When iron antimonide (Fe₂Sb₃) (space group R-3c) is calculated with DFT-PBEsol, the C44 is 98.06 GPa, the Poisson's ratio (Hill) is 0.331, the speed of sound (longitudinal, polycrystalline) is 4.590 km s⁻¹, the polycrystalline transverse sound velocity is 2.306 km s⁻¹ and the ΘD (elastic) is 289.9 K.
We ran PET-OMat-S (machine-learned potential) on the Ag-Al compound AgAl₅ (space group P-3m1) and found that its C44 is 28.83 GPa, its Poisson's ratio (Hill) is 0.346, its speed of sound (longitudinal, polycrystalline) is 5.247 km s⁻¹, its polycrystalline transverse sound velocity is 2.549 km s⁻¹ and its ΘD (elastic) is 334.2 K.
We ran PET-MAD-S 1.6 (machine-learned potential) on Al₇Bi₃As₂Sb₂ (space group R3m) and found that its C44 is 26.55 GPa, its Poisson's ratio (Hill) is 0.266, its speed of sound (longitudinal, polycrystalline) is 4.250 km s⁻¹, its polycrystalline transverse sound velocity is 2.401 km s⁻¹ and its ΘD (elastic) is 259.6 K.
When Rh2Ni3 (space group I4/mmm) is calculated with PET-OMat-S (machine-learned potential), the C44 is 139.9 GPa, the Poisson's ratio (Hill) is 0.308, the speed of sound (longitudinal, polycrystalline) is 5.670 km s⁻¹, the polycrystalline transverse sound velocity is 2.987 km s⁻¹ and the ΘD (elastic) is 431.8 K.
We ran PET-MAD-S 1.6+D3(BJ) (machine-learned potential) on B₂Al₄P₃Sb₃ (space group P-4m2) and found that its C44 is 56.31 GPa, its Poisson's ratio (Hill) is 0.263, its theoretical Vickers hardness (Hv, empirical model) is 6.619 GPa, its speed of sound (longitudinal, polycrystalline) is 5.909 km s⁻¹, its polycrystalline transverse sound velocity is 3.353 km s⁻¹ and its ΘD (elastic) is 403.2 K.
We ran EAM (force field) on the Mg-Cu-Al compound Mg₂CuAl (space group P6₃/mmc) and found that its C44 is 22.08 GPa, its Poisson's ratio (Hill) is 0.403, its speed of sound (longitudinal, polycrystalline) is 5.065 km s⁻¹, its polycrystalline transverse sound velocity is 2.038 km s⁻¹ and its ΘD (elastic) is 256.4 K.
We ran MACE-MPA-0 (machine-learned potential) on the V-Mo compound V₄Mo₃ (space group R-3m) and found that its C44 is 101.2 GPa, its Poisson's ratio (Hill) is 0.382, its speed of sound (longitudinal, polycrystalline) is 6.524 km s⁻¹, its polycrystalline transverse sound velocity is 2.850 km s⁻¹ and its ΘD (elastic) is 393.5 K.
We ran SevenNet-0 (machine-learned potential) on Mg5PrY2 (space group I4/mmm) and found that its C44 is 20.69 GPa, its Poisson's ratio (Hill) is 0.329, its speed of sound (longitudinal, polycrystalline) is 4.269 km s⁻¹, its polycrystalline transverse sound velocity is 2.155 km s⁻¹ and its ΘD (elastic) is 240.1 K.
When In₅N₄P (space group I-4m2) is calculated with MACE-MPA-0 (machine-learned potential), the C44 is 39.53 GPa, the Poisson's ratio (Hill) is 0.349, the theoretical Vickers hardness (Hv, empirical model) is 4.889 GPa, the speed of sound (longitudinal, polycrystalline) is 4.764 km s⁻¹, the polycrystalline transverse sound velocity is 2.295 km s⁻¹ and the ΘD (elastic) is 293.9 K.
We ran DFT (r2SCAN) on the Li-Hf-Rh-Sn compound LiHfRhSn (space group F-43m) and found that its C44 is 98.67 GPa, its Poisson's ratio (Hill) is 0.278, its speed of sound (longitudinal, polycrystalline) is 4.824 km s⁻¹, its polycrystalline transverse sound velocity is 2.674 km s⁻¹ and its ΘD (elastic) is 348.2 K.
When K₃SeF (space group Pm-3m) is calculated with DFT (r2SCAN), the C44 is 12.34 GPa, the Poisson's ratio (Hill) is 0.242, the speed of sound (longitudinal, polycrystalline) is 4.223 km s⁻¹, the polycrystalline transverse sound velocity is 2.464 km s⁻¹ and the ΘD (elastic) is 273.0 K.
We ran MACE-MPA-0 (machine-learned potential) on BaTiAs₂O₈ (space group P-3) and found that its C44 is 17.99 GPa, its Poisson's ratio (Hill) is 0.266, its speed of sound (longitudinal, polycrystalline) is 4.089 km s⁻¹, its polycrystalline transverse sound velocity is 2.308 km s⁻¹ and its ΘD (elastic) is 308.1 K.
When Pt (space group Fm-3m) is calculated with DFT (LDA), the C44 is 89.67 GPa, the Poisson's ratio (Hill) is 0.388, the speed of sound (longitudinal, polycrystalline) is 4.256 km s⁻¹, the polycrystalline transverse sound velocity is 1.822 km s⁻¹ and the ΘD (elastic) is 250.1 K. Measurements on Pt (Fm-3m) find a C44 of 76.5 GPa (fcc), a Poisson's ratio of 0.39 (298 K), a longitudinal speed of sound of 3.96 km/s (298 K), a transverse speed of sound of 1690 m/s (fcc) and a Debye temperature of 225 K (fcc, 298 K).
We ran MACE-MPA-0 (machine-learned potential) on WC-type VC and found that its C44 is 76.20 GPa, its Poisson's ratio (Hill) is 0.332, its speed of sound (longitudinal, polycrystalline) is 9.111 km s⁻¹, its polycrystalline transverse sound velocity is 4.573 km s⁻¹ and its ΘD (elastic) is 722.5 K. As measured, VC (cubic, Fm-3m) has a Poisson's ratio of 0.22.
We ran PET-OMat-S (machine-learned potential) on cobalt zinc germanide (Co₃Zn₂Ge) (space group P-3m1) and found that its C44 is 67.49 GPa, its Poisson's ratio (Hill) is 0.305, its speed of sound (longitudinal, polycrystalline) is 5.535 km s⁻¹, its polycrystalline transverse sound velocity is 2.932 km s⁻¹ and its ΘD (elastic) is 428.1 K.
When the Zr-Co compound ZrCo₇ (space group Fm-3m) is calculated with DFT-PBEsol, the C44 is 125.2 GPa, the largest on-site spin moment is 1.599 μB, the Poisson's ratio (Hill) is 0.317, the speed of sound (longitudinal, polycrystalline) is 5.803 km s⁻¹, the polycrystalline transverse sound velocity is 3.001 km s⁻¹ and the ΘD (elastic) is 444.0 K.
When the Mn-Pt-Ga compound MnPtGa₂ (space group P4/mmm) is calculated with MACE-MPA-0 (machine-learned potential) (remark: not the ground state), the C44 is 43.99 GPa, the Poisson's ratio (Hill) is 0.357, the speed of sound (longitudinal, polycrystalline) is 4.339 km s⁻¹, the polycrystalline transverse sound velocity is 2.047 km s⁻¹ and the ΘD (elastic) is 281.5 K.
We ran PET-OMat-S (machine-learned potential) on MgHfBi (space group P4/nmm) and found that its C44 is 16.12 GPa, its Poisson's ratio (Hill) is 0.332, its speed of sound (longitudinal, polycrystalline) is 3.129 km s⁻¹, its polycrystalline transverse sound velocity is 1.570 km s⁻¹ and its ΘD (elastic) is 180.4 K.
We ran PET-MAD-S 1.6+D3(BJ) (machine-learned potential) on magnesium zinc mercury selenide (MgZn₂HgSe₄) (space group I-4) and found that its C44 is 30.38 GPa, its Poisson's ratio (Hill) is 0.329, its speed of sound (longitudinal, polycrystalline) is 3.860 km s⁻¹, its polycrystalline transverse sound velocity is 1.948 km s⁻¹ and its ΘD (elastic) is 223.0 K.
We ran PET-OMat-S (machine-learned potential) on the Mn-Pt-Pd compound Mn₃PtPd₂ (space group P4/mmm) (remark: not the ground state) and found that its C44 is 82.02 GPa, its Poisson's ratio (Hill) is 0.332, its speed of sound (longitudinal, polycrystalline) is 4.160 km s⁻¹, its polycrystalline transverse sound velocity is 2.088 km s⁻¹ and its ΘD (elastic) is 281.8 K.
We ran SevenNet-l3i5 (machine-learned potential) on lutetium cobalt arsenide (LuCo₂As₂) (space group I4/mmm) and found that its C44 is 21.92 GPa, its Poisson's ratio (Hill) is 0.393, its speed of sound (longitudinal, polycrystalline) is 4.310 km s⁻¹, its polycrystalline transverse sound velocity is 1.811 km s⁻¹ and its ΘD (elastic) is 243.7 K.
When GeGaBiSe (space group P3m1) (at the lattice parameters of GeGaSbSe) is calculated with rev-vdW-DF2, the C44 is 17.29 GPa and the Poisson's ratio (Hill) is 0.303.
When Lu₂InGaC₂O₂ (space group P3m1) is calculated with SevenNet-0+D3(BJ) (machine-learned potential), the C44 is 27.64 GPa, the Poisson's ratio (Hill) is 0.359, the speed of sound (longitudinal, polycrystalline) is 4.957 km s⁻¹, the polycrystalline transverse sound velocity is 2.324 km s⁻¹ and the ΘD (elastic) is 323.0 K.
We ran PET-OMat-S (machine-learned potential) on the Ru-Co-Ni compound Ru₂Co₂Ni (space group I4mm) and found that its C44 is 172.9 GPa, its Poisson's ratio (Hill) is 0.248, its speed of sound (longitudinal, polycrystalline) is 5.861 km s⁻¹, its polycrystalline transverse sound velocity is 3.391 km s⁻¹ and its ΘD (elastic) is 490.3 K.
When Ba5Bi2OSe (space group P4/mmm) is calculated with SevenNet-0+D3(BJ) (machine-learned potential), the C44 is 9.57 GPa, the Poisson's ratio (Hill) is 0.317, the speed of sound (longitudinal, polycrystalline) is 2.866 km s⁻¹, the polycrystalline transverse sound velocity is 1.485 km s⁻¹ and the ΘD (elastic) is 147.3 K.
When the Mn-Fe-Co compound Mn₂Fe₅Co (space group P3m1) is calculated with SevenNet-l3i5 (machine-learned potential), the C44 is 92.84 GPa, the Poisson's ratio (Hill) is 0.293, the speed of sound (longitudinal, polycrystalline) is 6.503 km s⁻¹, the polycrystalline transverse sound velocity is 3.519 km s⁻¹ and the ΘD (elastic) is 527.0 K.
When Cu3Au-type PdCu₃ is calculated with DFT (r2SCAN), the C44 is 81.30 GPa, the Poisson's ratio (Hill) is 0.358, the speed of sound (longitudinal, polycrystalline) is 4.909 km s⁻¹, the polycrystalline transverse sound velocity is 2.309 km s⁻¹ and the ΘD (elastic) is 334.5 K. In experiments on PdCu3 (disordered fcc (A1), Fm-3m), the Debye temperature is 323 K (calorimetric).
When LaFe2Zn2C (space group P4/mmm) is calculated with PET-OMat-S (machine-learned potential) (remark: doubtful: the cell is unstable against strain in DFT), the C44 is 89.28 GPa, the Poisson's ratio (Hill) is 0.218, the speed of sound (longitudinal, polycrystalline) is 5.363 km s⁻¹, the polycrystalline transverse sound velocity is 3.220 km s⁻¹ and the ΘD (elastic) is 433.8 K.
When Cs₃Rb₂CuSbAs (space group R3m) is calculated with PET-OMat-S (machine-learned potential), the C44 is 6.24 GPa, the Poisson's ratio (Hill) is 0.260, the speed of sound (longitudinal, polycrystalline) is 2.444 km s⁻¹, the polycrystalline transverse sound velocity is 1.393 km s⁻¹ and the ΘD (elastic) is 133.5 K.
When the W-Cu compound WCu₄ (space group R-3m) (at the lattice parameters of WPd₄) is calculated with EAM (force field), the C44 is 11.07 GPa, the Poisson's ratio (Hill) is 0.385, the speed of sound (longitudinal, polycrystalline) is 3.163 km s⁻¹, the polycrystalline transverse sound velocity is 1.370 km s⁻¹ and the ΘD (elastic) is 184.8 K.
When cadmium copper oxide (CdCu₇O₈) (space group P3m1) is calculated with MACE-MPA-0 (machine-learned potential), the C44 is 12.91 GPa, the Poisson's ratio (Hill) is 0.442, the speed of sound (longitudinal, polycrystalline) is 4.880 km s⁻¹, the polycrystalline transverse sound velocity is 1.575 km s⁻¹ and the ΘD (elastic) is 232.2 K.
When Rb2In2PbSn (space group P4mm) is calculated with MACE-MPA-0 (machine-learned potential), the C44 is 5.85 GPa, the Poisson's ratio (Hill) is 0.271, the speed of sound (longitudinal, polycrystalline) is 2.078 km s⁻¹, the polycrystalline transverse sound velocity is 1.164 km s⁻¹ and the ΘD (elastic) is 114.6 K.